Task: estimate the DFT (PBE) result for Pb4SSeTe2 [Pmmm].
Answer: volume 32 A^3/atom

Q: What does MACE-MPA-0+D3(BJ) (machine-learned potential) give for rhombohedral Li2Mg2CO [R3m]?
A: The volume is 11 A^3/atom.

Q: What does SevenNet-0+D3(BJ) (machine-learned potential) give for tetragonal CdBe4Se5 [I-4m2]?
A: The bulk modulus B0 is 67 GPa.

Q: What does revPBE give for CsCl-type YZn?
A: The average DOS within approximately ±0.2 eV of the Fermi level is 1.142 states/eV per atom and the average vF is 2.920 10⁵ m/s.

Q: What does PBE+D3(BJ) give for monoclinic LiBiBr4 [C2/m]?
A: The volume is 30 A^3/atom.

Q: What does DFT (PBEsol) give for a sheet of SnSeTe?
A: The average DOS within approximately ±0.2 eV of the Fermi level is 0.655 states/eV per atom.

Task: estimate the PET-OMAD-S (machine-learned potential) result for InGaAlAs3 [Imm2].
Answer: enthalpy of formation -0.3 eV/atom

Task: estimate the WC result for tetragonal ZrTiO4 [I-4m2].
Answer: me* 0.72 m₀

Task: estimate the r2SCAN meta-GGA result for trigonal Mg3SbBi [P3m1] ((0001) in-plane biaxial strain of +1.6%).
Answer: volume 28 A^3/atom

Task: estimate the DFT (PBE) result for rhombohedral Mn5Ni10In4Sb [R-3m].
Answer: lattice parameter a 4.277 Å and lattice constant c 52.36 Å

Q: What does DFT (PBEsol) give for Ge5SiN8 [R-3m] (+2% biaxial strain in the (0001) plane)?
A: The volume is 10 A^3/atom.

Measurements on ZrO2 (Fm-3m) find a density of 5.89 g/cm³ (cubic, single crystal, synthetic gem cubic zirconia) and a = 5.12 Å (cubic fluorite).
Task: estimate the DFT (PBE) result for c-ZrO2.
Answer: density ρ 6.104 g/cm³, mean nearest-neighbour distance 2.216 Å, lattice parameter a 5.118 Å and mean bond length between the Zr site and its 8 nearest neighbours 2.216 Å

Q: What does r2SCAN meta-GGA give for rhombohedral AuGaOTe [R3m] (at 2 GPa)?
A: The volume is 19 A^3/atom.

Task: estimate the rigid-ion Morse (force field) result for TiSi2O6 [C2].
Answer: volume 14 A^3/atom

Task: estimate the DFT (PBE) result for trigonal WMoAl10 [P312] ((10-10) in-plane biaxial strain of -1%).
Answer: lattice constant c 8.796 Å, density ρ 4.988 g/cm³, mean nearest-neighbour distance 2.733 Å, d_min(Mo–first shell) 2.728 Å, distance from molybdenum to the furthest atom in its first coordination sphere 2.856 Å and strain perpendicular to the (10-10) plane 0.567 %

Q: What does DFT (PBEsol) give for cubic Sr2ZrTiO6 [Fm-3m] ((111) in-plane biaxial strain of +2%)?
A: The calculated bandgap is 2.2 eV.

Task: estimate the DFT (PBE) result for orthorhombic Nd2Co3Al9 [Cmcm].
Answer: volume 16 A^3/atom

Task: estimate the DFT-LDA result for rhombohedral WMoS4 [R3m] ((0001) in-plane biaxial strain of +1%).
Answer: me* 0.65 m₀

Q: What does SCAN give for trigonal ReSSe [P-3m1] (at the lattice parameters of WSSe)?
A: The average DOS within approximately ±0.2 eV of the Fermi level is 0.650 states/eV per atom.

Q: What does PET-MAD-S 1.6 (machine-learned potential) give for Ta5TiC6 [C2/m]?
A: The enthalpy of formation is -0.8 eV/atom.

Task: estimate the PBE+D3(BJ) result for monoclinic TaMo3S6Se2 [Pm].
Answer: volume 18 A^3/atom

Task: estimate the r2SCAN meta-GGA result for cubic Sr2VReS6 [Fm-3m].
Answer: total magnetic moment per atom 0.0 μ_B/atom

Q: What does DFT (PBEsol) give for hexagonal TiGeC2 [P6_3mc] ((0001) in-plane biaxial strain of -0.8%)?
A: The volume is 13 A^3/atom.

Experimentally, HfPd3 (P63/mmc) has a formation enthalpy of -354 kJ/mol.
Task: estimate the vdW-DF-cx result for D024 HfPd3 [P6_3/mmc] (remark: doubtful: it includes the strain energy of another functional's geometry).
Answer: enthalpy of formation -0.9 eV/atom

Task: estimate the DFT (PBE) result for trigonal Co3Al [P-3m1] (-1% uniaxial strain parallel to [11-20]).
Answer: lattice parameter a 2.594 Å, lattice constant c 7.951 Å, density ρ 7.356 g/cm³, mean nearest-neighbour distance 2.472 Å, d_min(Al–first shell) 2.508 Å and distance from aluminum to the furthest atom in its first coordination sphere 2.594 Å

Task: estimate the revPBE result for tetragonal NaCsSe [P4/nmm].
Answer: enthalpy of formation -0.9 eV/atom

Task: estimate the vdW-DF-C09 result for B2 WMo [Pm-3m] (remark: without LO-TO splitting).
Answer: ω_max(Γ) 191 cm-1

Q: What does optB88-vdW give for beta-SrCN2 [R-3m] (remark: without LO-TO splitting)?
A: The ω_max(Γ) is 1984 cm-1.

Task: estimate the DFT (PBEsol) result for PdRh2O4 [Fd-3m] (remark: doubtful).
Answer: average DOS within approximately ±0.4 eV of the Fermi level 0.854 states/eV per atom

Task: estimate the DFT (PBEsol) result for hexagonal Li2Ag [P6/mmm] (at the lattice parameters of Li2Pd).
Answer: lowest q = 0 optical phonon frequency ν_opt (minus sign if imaginary) -88.62 cm-1

Task: estimate the rVV10 result for orthorhombic FeSe [Cmme] (+1.5% equibiaxial strain in (001), other strain components zero).
Answer: mean nearest-neighbour distance 2.388 Å, d_min(Fe–first shell) 2.388 Å and distance from iron to the furthest atom in its first coordination sphere 2.685 Å

Task: estimate the PET-OMat-S (machine-learned potential) result for monoclinic Ge6SSe2Te3 [C2/m] (remark: without LO-TO splitting).
Answer: ω_max(Γ) 171 cm-1